First-principles data

tetragonal Ti2Ta2NbCo5 (space group P4/mmm) by PET-OMAD-S (machine-learned potential) → volume 13.2 Å³/atom
trigonal Na2CuClBr2 (space group P3m1) by GGA-PBEsol → volume 21.9 Å³/atom
wurtzite cadmium monosulfide (space group P6_3mc), -1.2% biaxial strain in the (11-20) plane by LDA → volume 23.5 Å³/atom; vs experimental value: unstrained CdS (P63mc): volume = 25.12 Å³/atom (diffraction)
tetragonal Rb3Na2Br5 (space group I4/mmm), +3% biaxial strain in the (001) plane by r2SCAN+D3(BJ) → volume 37.2 Å³/atom
hexagonal Zr5Sn3Se (space group P6_3/mcm), +0.8% biaxial strain in the (0001) plane by PET-OMAD-S (machine-learned potential) → volume 21.2 Å³/atom
tetragonal ZnIn2SiO6 (space group P4/mmm) by r²SCAN → volume 10.2 Å³/atom
cubic Na2YAuCl6 (space group Fm-3m) by GGA-PBE → volume 30.2 Å³/atom
hexagonal HfV4C3 (space group P6_3/mmc), at 5 GPa by GGA-PBEsol → volume 10.7 Å³/atom
ZrTiN2 (space group P-6m2), -0.75% biaxial strain in the (0001) plane by LDA → volume 10.2 Å³/atom
B4PAs2Sb (space group Pmm2) by GFN1-xTB (tight binding) → volume 13.5 Å³/atom
monoclinic TaNbN2 (space group Cm) by PET-OMat-S (machine-learned potential) → volume 11.0 Å³/atom
monoclinic CoGe (space group C2/m), +4.5% biaxial strain in the (001) plane by PET-MAD-S 1.6 (machine-learned potential) → volume 13.8 Å³/atom
rhombohedral Li8VO6 (space group R-3), at 9 GPa by GGA-PBEsol → volume 7.5 Å³/atom
orthorhombic MnFePtNi (space group Cmmm) by LDA → volume 11.6 Å³/atom
monoclinic Ga2AlInAsBi3 (space group Cm), -1% uniaxial strain along [010] by PET-OMat-S (machine-learned potential) → volume 32.4 Å³/atom
hexagonal WPtTe4 (space group P-6m2), at 4 GPa by rev-vdW-DF2 → volume 23.8 Å³/atom
trigonal Ga2NSb (space group P3m1) by GGA-PBEsol → volume 17.9 Å³/atom
orthorhombic WMo2VS8 (space group Pmm2) by r2SCAN+rVV10 → volume 17.8 Å³/atom
WMoN2 (space group P-3m1), +1% biaxial strain in the (11-20) plane by GGA-PBEsol → volume 10.0 Å³/atom
Pt (platinum), at 4 GPa by rev-vdW-DF2 → volume 15.3 Å³/atom; vs experimental value: Pt (Fm-3m) at ambient pressure: volume = 15.09 Å³/atom (diffraction)
rhombohedral NaInH4 (space group R-3m) by PET-MAD-S 1.6 (machine-learned potential) → volume 11.2 Å³/atom
orthorhombic W3MoS8 (space group Imm2), -2% uniaxial strain along [100] by PBE+D3(BJ) → volume 17.1 Å³/atom
rhombohedral TaNbC2 (space group R-3m) by GGA-PBE → volume 11.3 Å³/atom
Ca2Al3As3 (space group P4mm) by GGA-PBEsol → volume 20.0 Å³/atom